{"formula": "Ba2RhPd", "sg": "R3m", "case": "+2.25% uniaxial strain along [1-100]", "xc": "PET-OMAD-S (machine-learned potential)", "lowest optical phonon at the zone centre (negative if imaginary) [cm⁻¹]": 46.14}
{"formula": "ordered Mg₀.₅Cd₀.₂₅Zn₀.₂₅Se", "sg": "Cm, #8", "xc": "r2SCAN meta-GGA", "lowest optical phonon at the zone centre (negative if imaginary) [cm⁻¹]": 44.88, "mean electronic relative permittivity": 5.186, "long-wavelength refractive index (mean over directions)": 2.277}
{"formula": "Nb₂O₅", "sg": "Fdd2, #43", "expt.": "Nb2O5 (orthorhombic T-phase, Pbam): band gap 3.42 eV (powder, UV-vis spectroscopy)", "xc": "HSE06 hybrid DFT", "calculated smallest direct gap [eV]": 5.593}
{"formula": "Ag₃Cu₂InSn₂", "sg": "Amm2, #38", "case": "in the Ag₃AuCu₂Sn₂ lattice", "xc": "HSE06 hybrid DFT", "calculated band gap [eV]": 0.00}
{"formula": "Cl₅CoFSn", "sg": "P1, #1", "case": "at 0.5 GPa", "xc": "PET-OMat-S (machine-learned potential)", "remark": "without LO-TO splitting", "highest zone-center phonon [cm-1]": 378}
{"formula": "P₆Re₂V₃W", "sg": "P-31m, #162", "xc": "r²SCAN+SOC", "formation energy [eV/atom]": -0.59}
{"formula": "Mg3Cu2In", "sg": "P4/mmm", "xc": "MACE-MPA-0 (machine-learned potential)", "lowest optical phonon at the zone centre (negative if imaginary) [cm⁻¹]": 61.41}
{"formula": "ordered In₀.₂₅Al₀.₇₅P₀.₇₅Sb₀.₂₅", "sg": "P3m1, #156", "xc": "GGA-PBEsol", "lowest optical phonon at the zone centre (negative if imaginary) [cm⁻¹]": 45.61}